First-principles data

| compound | symmetry | case | functional | remark | result | lab value |
|---|---|---|---|---|---|---|
| Hf2CoPt3Si4 | #21 | - | GGA-PBE | - | cell volume per atom 15.4 A^3/atom | - |
| Sn3SSeTe | #5 | - | PET-OMat-S (machine-learned potential) | - | cell volume per atom 28.8 A^3/atom | - |
| Cr2MnP3 | #6 | - | GGA-PBE | - | net magnetic moment μ 0.51 μB/atom | - |
| WSSe | #164 | +1% uniaxial deformation along [11-20] | HSE06@PBE | - | calculated bandgap 1.16 eV | WSSe (P3m1): optical gap 1.84 eV (film, 1 layer, photoluminescence band centre) |
| AlB6N7 | #42 | at 1 GPa | r²SCAN | - | calculated bandgap 3.56 eV | - |
| TaInO2 | #187 | - | GGA-PBE | - | E_form -1.84 eV per atom | - |
| face-centered cubic cobalt | - | - | revPBE | - | incompressibility 195 GPa | bulk modulus 182 GPa (300 K) |
| ordered W0.5Mo0.5O3 | #51 | - | GGA-PBEsol | - | E_form -2.03 eV per atom | - |
| HfPtS4 | #10 | biaxial ε_∥ = -1.2%, (100) plane | rev-vdW-DF2 | - | electron effective mass 0.42 m_e | - |
| CdSiN2 | #187 | - | PBEsol+D3(BJ) | - | E_form 0.88 eV per atom | - |
| nickel monoboride | #194 | biaxial ε_∥ = +3%, (0001) plane | GGA-PBE | without LO-TO splitting | highest-frequency Γ mode without LO–TO splitting 1183 cm⁻¹ | - |
| BaHfSn2O7 | #74 | - | HSE | - | calculated bandgap 3.80 eV | - |
| LiNb2O5 | Cmcm | - | DFT-LDA | - | electronic DOS in a window of about ±0.4 eV centered on the Fermi energy 0.230 states/eV per atom | - |
| NbW3S7Se | #156 | +1% uniaxial deformation along [1-100] | GGA-PBE | - | electronic DOS in a window of about ±0.4 eV centered on the Fermi energy 0.190 states/eV per atom | - |
| CrPS4 | C2/m | - | RPBE | - | net magnetic moment μ 0.50 μB/atom | - |
| ordered SnS1.5Se0.5 | #44 | -1.2% uniaxial deformation along [100] | HSE06@PBE | - | calculated minimum vertical band gap 1.344 eV | - |